Calculated properties

compound & symmetry & system & functional & remark & static dielectric constant & measured \\
\hline
SiS2 & P21/c, #14 & - & PBE+D3(BJ) & - & 6.2 & - \\
otavite (CdCO3) & - & - & DFT (PBEsol) & - & 10.1 & - \\
MgZnO2 & Pmn21, #31 & (001) biaxial strain, ε = -1% & DFT (PBEsol) & - & 7.2 & - \\
SnGe2SiO8 & Cmmm & -1% uniaxial strain along [100] & DFT (PBEsol) & - & 14.5 & - \\
MgO & - & +3% (111) biaxial strain, out-of-plane dimension fixed & r2SCAN meta-GGA & - & 11.9 & unstrained MgO (Fm-3m): static permittivity = 9.8 (at 10 GHz) \\
CaF2 & Fm-3m, #225 & - & DFT (PBEsol) & - & 8.0 & static permittivity = 6.76 (at 0.1 MHz) \\
rocksalt AgCl & - & (110) biaxial strain, ε = +1.5% & DFT (PBE) & - & 16.6 & unstrained AgCl (Fm-3m): static permittivity = 11.2 (298 K, at 1 MHz) \\
SrTiO3 & R3m, #160 & - & DFT (PBEsol) & - & 424.2 & SrTiO3 (cubic, Pm-3m): static permittivity = 300 \\
ScGaAl2O6 & R3, #146 & - & DFT (PBE) & - & 15.1 & - \\
SnGeO4 & Cmmm, #65 & (001) biaxial strain, ε = -1% & DFT (PBEsol) & doubtful & 13.5 & - \\
ZrO2 & P42/nmc & -1.5% biaxial strain in the (001) plane & DFT (PBE) & - & 55.5 & unstrained ZrO2 (tetragonal, P42/nmc): static permittivity = 26 (ceramic, 298 K, at 100 kHz) \\
NaCl-type LiH & - & uniaxial strain ∥ [111]: -2% & DFT (PBE) & - & 14.4 & unstrained LiH (Fm-3m): static permittivity = 12.9 (298 K, 7Li isotope) \\
Ba2NF & P-3m1 & - & DFT (PBE) & - & 24.4 & - \\
fluorite CdF2 & - & uniaxial strain ∥ [110]: -4.5% & DFT (PBEsol) & - & 8.1 & unstrained CdF2 (fluorite, Fm-3m): static permittivity = 8.49 (298 K) \\
KLi2BN2 & I4/mmm, #139 & (110) biaxial strain, ε = +1.5% & DFT-LDA & - & 12.4 & - \\
AlCl3 & C2/m & +2.4% biaxial strain in the (001) plane, other dimensions held & PBE+D3(BJ) & - & 5.8 & - \\
SrHF & F-43m & on the lattice of BaHF & DFT (PBEsol) & - & 19.7 & - \\
CaPbTi2O6 & Pmm2, #25 & - & DFT (PBE) & - & 22.1 & Ca0.50Pb0.50TiO3 (alloy): static permittivity = 525 (298 K, approximate, ~80 nm thick polycrystalline film) \\
MgIn2HfO6 & P-3m1, #164 & uniaxial strain ∥ [11-20]: +0.75% & r2SCAN meta-GGA & - & 19.1 & - \\
TiO2 & P3121, #152 & - & DFT (PBE) & - & 8.5 & TiO2 (rutile, P42/mnm): static permittivity = 100 (298 K) \\
Y2ScAlO6 & P-6m2 & at 3 GPa & DFT (PBEsol) & - & 17.9 & - \\
LiCuS & F-43m, #216 & P = 12 GPa & DFT (PBEsol) & - & 9.3 & - \\
Mg4SnSiO8 & F-43m, #216 & (001) biaxial strain, ε = -1.5% & DFT (PBE) & - & 9.8 & - \\
rutile GeO2 & - & P = 10 GPa & DFT (PBE) & - & 13.5 & GeO2 (P42/mnm) at ambient pressure: static permittivity = 14.5 (single crystal, in the basal plane, infrared reflectance) \\
ZnS & P63/mmc, #194 & - & DFT (PBEsol) & - & 80.2 & ZnS (zincblende, F-43m): static permittivity = 7.9 (at 400 MHz) \\
Rb2Ni3S4 & Fmmm, #69 & - & DFT (PBEsol) & doubtful & 10.2 & - \\
Na2HCl & R-3m & -0.5% biaxial strain in the (10-10) plane & DFT (PBE) & - & 9.9 & - \\
CLYC (Cs2LiYCl6) & - & - & DFT (PBEsol) & - & 9.9 & - \\
β-GaN & - & - & DFT (PBEsol) & - & 10.6 & static permittivity = 9.3 (zincblende) \\
anatase-type SnO2 & I41/amd & on the lattice of ZrO2 & DFT (PBEsol) & - & 10.1 & unstrained SnO2 (P42/mnm): static permittivity = 12.6 \\
KSrCO3F & P-6m2, #187 & uniaxial strain ∥ [0001]: +1.5% & DFT (PBEsol) & - & 11.8 & - \\
beta-Si3N4 & - & (0001) biaxial strain, ε = -1.5% & DFT (PBE) & - & 8.2 & unstrained Si3N4 (P63/m): static permittivity = 7.9 (ceramic, hot-pressed, at 10 GHz) \\